AlSc2O (space group P63/mmc, no. 194) by PBEsol (remark: without LO-TO splitting) → top zone-centre optical mode 453 cm^-1
ordered ZnS0.4Se0.6 (space group I-4m2, no. 119) by PBEsol (remark: without LO-TO splitting) → top zone-centre optical mode 315 cm^-1
PNO2F6 (space group Cmmm), at 1.5 GPa by HSE06+D3 (remark: without LO-TO splitting) → top zone-centre optical mode 2611 cm^-1
NbMoPd (space group P4/nmm), -2% biaxial strain in the (001) plane by CHGNet 0.3.0 (machine-learned potential) (remark: without LO-TO splitting) → top zone-centre optical mode 167 cm^-1
GaLiNiBa (space group R3m, no. 160) by HSE06 (remark: without LO-TO splitting) → top zone-centre optical mode 394 cm^-1
TaRb2Cl3F (space group Immm, no. 71) by PBEsol (remark: without LO-TO splitting) → top zone-centre optical mode 391 cm^-1
SnGaTi4 (space group P-6m2, no. 187), -1.5% isotropic strain within the (11-20) plane by r²SCAN (remark: without LO-TO splitting) → top zone-centre optical mode 328 cm^-1
CuAuPd2 (space group P4/mmm, no. 123) by EAM (force field) (remark: without LO-TO splitting) → top zone-centre optical mode 200 cm^-1
Ti2Nb2Ru (space group I4/mmm) by HSE06 (remark: without LO-TO splitting) → top zone-centre optical mode 336 cm^-1
W3As4 (space group I4/mmm, no. 139) by SevenNet-0 (machine-learned potential) (remark: doubtful: it relaxed to a cell whose proportions differ from the given one's by over 8%; without LO-TO splitting) → top zone-centre optical mode 227 cm^-1
PdMg2Sr (space group R3m, no. 160) by PBEsol (remark: without LO-TO splitting) → top zone-centre optical mode 292 cm^-1
PdCoHf4 (space group P4/mmm, no. 123) by MACE-MPA-0 (machine-learned potential) (remark: without LO-TO splitting) → top zone-centre optical mode 163 cm^-1
Pd2Nb5Hf (space group Immm, no. 71), -1% isotropic strain within the (100) plane by PBEsol (remark: without LO-TO splitting) → top zone-centre optical mode 232 cm^-1
ZnCo2Ge2 (space group P-3m1, no. 164), in the Co2SiGe2 lattice by SevenNet-l3i5 (machine-learned potential) (remark: without LO-TO splitting) → top zone-centre optical mode 268 cm^-1
Pd2Ti (space group I4/mmm, no. 139) by vdW-DF2 (remark: without LO-TO splitting) → top zone-centre optical mode 189 cm^-1
chalcopyrite InLiTe2 (space group I-42d, no. 122) by PBEsol (remark: without LO-TO splitting) → top zone-centre optical mode 329 cm^-1
NbSnS2Se2 (space group P-6m2) by LDA (remark: without LO-TO splitting) → top zone-centre optical mode 366 cm^-1
RbCsGeBr4 (space group I4mm, no. 107) by r²SCAN (remark: without LO-TO splitting) → top zone-centre optical mode 132 cm^-1
NiTi2 (space group I4/mmm, no. 139) by MACE-MPA-0 (machine-learned potential) (remark: without LO-TO splitting) → top zone-centre optical mode 303 cm^-1
Al2Rh6B (space group Fm-3m, no. 225) by PBEsol (remark: without LO-TO splitting) → top zone-centre optical mode 696 cm^-1
Mg2AlNO2 (space group Cmc21) by r²SCAN (remark: without LO-TO splitting) → top zone-centre optical mode 785 cm^-1
CuAu-ordered CuInS2 (space group P-4m2) by LDA (remark: without LO-TO splitting) → top zone-centre optical mode 316 cm^-1; vs observed: CuInS2 (I-42d): highest zone-centre phonon = 328 cm⁻¹ (infrared spectroscopy)
MoN (space group P63/mmc, no. 194), +1% uniaxial deformation along [0001], cell otherwise fixed by r²SCAN (remark: without LO-TO splitting) → top zone-centre optical mode 585 cm^-1
Cu8Ir (space group I4/mmm, no. 139), uniaxially strained by -1.5% along [110] by PET-MAD-S 1.6 (machine-learned potential) (remark: without LO-TO splitting) → top zone-centre optical mode 235 cm^-1